Calculated properties

compound, space group, method, remark, estimated ΔE_Stokes(Ce³⁺) [eV], estimated FWHM of each of the two Ce³⁺ emission bands at room temperature [meV]
GaGd3O6, No. 36, an estimate of Ce³⁺'s light (PBEsol ΔSCF and a learned potential's force constants), -, 0.36, 246
Y4Na5Si4O16F, No. 82, an estimate of Ce³⁺'s light (PBEsol ΔSCF and a learned potential's force constants), -, 0.50, 280
walstromite (Ca2BaSi3O9), -, an estimate of Ce³⁺'s light (r2SCAN+U ΔSCF and a learned potential's force constants), -, 0.20, 186
GdBrF2, No. 11, an estimate of Ce³⁺'s light (r2SCAN+U ΔSCF and a learned potential's force constants), -, 0.18, 166
pyrochlore yttrium hafnate, -, an estimate of Ce³⁺'s light (PBEsol ΔSCF and a learned potential's force constants), -, 0.21, 193
ZrYF7, No. 4, an estimate of Ce³⁺'s light (PBEsol ΔSCF and a learned potential's force constants), in a strongly distorted host, 0.29, 232
SrZnSiS4, Ama2, an estimate of Ce³⁺'s light (r2SCAN+U ΔSCF and a learned potential's force constants), -, 0.12, 135
GdO2H2Cl, No. 11, an estimate of Ce³⁺'s light (r2SCAN+U ΔSCF and a learned potential's force constants), -, 0.82, 360
Li3GdI3Br3, R3, an estimate of Ce³⁺'s light (r2SCAN+U ΔSCF and a learned potential's force constants), -, 0.09, 118